When rock-salt ZrN [No. 225] is calculated with DFT-LDA, the formation energy from the elements is -2.19 eV atom⁻¹. Experimentally, ZrN (Fm-3m) has a formation enthalpy of -87 kcal/mol (298 K). We ran SevenNet-0+D3(BJ) (machine-learned potential) on orthorhombic Hf2SnSiO8 [No. 35] and found that its bulk modulus B0 is 224 GPa. We ran GFN1-xTB (tight binding) on hexagonal WNbSe4 [No. 187] (uniaxial strain ∥ [1-100]: -4.5%) and found that its near-Fermi-level density of states (DOS, window half-width ≈ 0.2 eV) is 0.738 states/eV per atom, its total energy per atom referenced to zero strain is 12.81 meV atom⁻¹ and its uniaxial stress (+ tensile, − compressive) is -4.953 GPa. When tetragonal NiCoSi4 [No. 123] (ε_biax = -2% in the (001) plane) is calculated with GFN1-xTB (tight binding), the cell volume per atom is 14.1 Å3/atom. When HfSiO4 [Fmmm] (+2.4% biaxial strain in the (100) plane) is calculated with DFT-LDA (remark: doubtful), the me* is 1.24 m_e. We ran RPBE on cubic NiRhMnSi [No. 216] and found that its magnetic moment per atom is 1.08 Bohr magnetons per atom. When orthorhombic Au2O3 [No. 43] is calculated with DFT (PBEsol), the formation energy from the elements is -0.12 eV atom⁻¹. Experimentally, Au2O3 (Fdd2) has a formation enthalpy of -13 kJ/mol. We ran DFT (PBE) on rock-salt CaSe [No. 225] and found that its mean clamped-ion dielectric constant is 5.623, its static refractive index n(0) averaged over directions is 2.371 and its optical anisotropy Δn (ne − no) is 0.000. Experimentally, it has an electronic permittivity of 5.1 (rock-salt) and a refractive index of 2.245 (at 656 nm). When B2 MnZn [Pm-3m] (-0.8% biaxial strain in the (001) plane) is calculated with r2SCAN meta-GGA, the near-Fermi-level density of states (DOS, window half-width ≈ 0.4 eV) is 0.392 states/eV per atom, the largest local spin magnetic moment μ_spin is 3.822 μ_B, the total energy per atom referenced to zero strain is 0.013 meV atom⁻¹ and the avg. in-plane stress (+ = tension) is -0.080 GPa. Experimentally, unstrained Mn0.50Zn0.50 (alloy, β1, CsCl type, Pm-3m) has an ordered moment of 3.4 μB (for Mn, canted, total Mn moment, neutron diffraction). We ran rev-vdW-DF2 on monoclinic PtZrAs2Br2 [No. 6] and found that its near-Fermi-level density of states (DOS, window half-width ≈ 0.2 eV) is 0.255 states/eV per atom. When marcasite-type RuAs2 [Pnnm] (at 16 GPa) is calculated with DFT (PBEsol), the lattice parameter along the a axis is 5.317 Å, the unit-cell edge length b is 6.034 Å, the lattice constant c is 2.863 Å, the density is 9.071 g cm⁻³, the ⟨dNN⟩ is 2.373 Å and the shortest Ru–neighbor distance in the first coordination shell is 2.373 Å. When RuAs2 (Pnnm) is measured, a = 5.41, b = 6.17 Å (on the paper's own axes). When RuAs2 (anduoite (marcasite type), Pnnm) at ambient pressure is measured, the density is 8.25 g/cm³. When trigonal AlGaN2 [No. 156] (P3m1 chemical order, 17% hetero-pairs) is calculated with DFT (PBEsol), the cell volume per atom is 10.9 Å3/atom. When monoclinic Zn3MgO4 [No. 8] (uniaxial strain ∥ [001]: +1%) is calculated with rigid-ion Morse (force field), the cell volume per atom is 11.8 Å3/atom. We ran MACE-MPA-0 (machine-learned potential) on double perovskite AgBa2O6I and found that its formation energy from the elements is -1.64 eV atom⁻¹. When a two-dimensional crystal of Mo2ZrO8 (uniaxially strained in-plane by +0.8%, normal to a shortest lattice vector) is calculated with MACE-MPA-0 (machine-learned potential), the total energy per atom referenced to zero strain is 0.281 meV atom⁻¹ and the uniaxial stress (tension positive) is 0.401 N/m. We ran PET-OMat-S (machine-learned potential) on tetragonal SnCuP2 [No. 122] and found that its formation energy from the elements is -0.03 eV atom⁻¹. When rhombohedral Sn2GeSi [No. 160] (ε_biax = +2.4% in the (0001) plane) is calculated with GFN1-xTB (tight binding), the cell volume per atom is 28.5 Å3/atom. We ran DFT (PBE) on a two-dimensional crystal of ZnHgBr4 (keeping the HgZnCl4 lattice) and found that its ⟨dNN⟩ is 2.659 Å, its vertical distance between the top and bottom atoms is 3.339 Å and its average distance from the Br site to its first coordination shell is 2.675 Å. When rhombohedral GaScY2N4 [No. 166] is calculated with PET-OMat-S (machine-learned potential), the bulk modulus B0 is 168 GPa. When ScAlSb2 [P3m1] (at 4 GPa) is calculated with AM05, the cell volume per atom is 30.0 Å3/atom. We ran DFT (PBE) on monoclinic Pd2CoRh [No. 12] and found that its near-Fermi-level density of states (DOS, window half-width ≈ 0.2 eV) is 1.282 states/eV per atom, its Fermi-surface average of vF is 2.983 10⁵ m/s, its spin polarisation near the Fermi level is -36.23 % and its largest local spin magnetic moment μ_spin is 2.007 μ_B. We ran DFT (PBEsol) on cotunnite-type PbF2 and found that its me* is 0.87 m_e. When Cu2V4O11 [C2/m] is calculated with LAK (remark: doubtful: it includes the strain energy of another functional's geometry), the formation energy from the elements is -2.26 eV atom⁻¹. When rhombohedral Cu4Ru [No. 166] is calculated with MS2, the near-Fermi-level density of states (DOS, window half-width ≈ 0.2 eV) is 0.617 states/eV per atom. We ran DFT (PBEsol) on hexagonal La2O3 [P-3m1] (+1.6% biaxial strain in the (0001) plane) and found that its hole conductivity effective mass (directional harmonic mean) is 1.700 m_e, its total energy per atom referenced to zero strain is 5.530 meV atom⁻¹ and its avg. in-plane stress (+ = tension) is 3.504 GPa. When cubic PtRbCsCl6 [No. 216] (P = 2 GPa) is calculated with HSE06@PBE, the calculated min. direct gap is 3.090 eV. We ran r2SCAN meta-GGA on bcc Nb and found that its bulk modulus B0 is 172 GPa. In the lab, Nb (Im-3m) shows a bulk modulus of 170 GPa (polycrystal, 293 K). We ran r2SCAN meta-GGA on rhombohedral Zr3N [No. 167] and found that its cell volume per atom is 18.2 Å3/atom. When monoclinic Sn3SiGe2O12 [No. 3] is calculated with DFT (PBEsol) (remark: doubtful: it includes the strain energy of another functional's geometry), the formation energy from the elements is -1.66 eV atom⁻¹. We ran DFT (PBE) on rhombohedral CdS [No. 160] (starting from R3m structure 2) and found that its density is 4.596 g cm⁻³, its ⟨dNN⟩ is 2.568 Å, its lattice parameter along the a axis is 4.197 Å, its lattice constant c is 51.33 Å and its shortest distance between cadmium and a neighbouring atom is 2.567 Å. Experimentally, CdS (hexagonal, P63mc) has a density of 4.824 g/cm³ (single crystal, 298 K). We ran PBE+D3(BJ) on orthorhombic Bi4O4Cl3Br [No. 38] (ε_biax = +3% in the (001) plane) and found that its largest Cl–ligand distance in the first coordination shell is 4.033 Å and its lattice strain perpendicular to the (001) planes is -4.359 %. When Zn2STe [P-4m2] (-1.5% biaxial strain in the (110) plane) is calculated with rev-vdW-DF2, the calculated min. direct gap is 0.739 eV.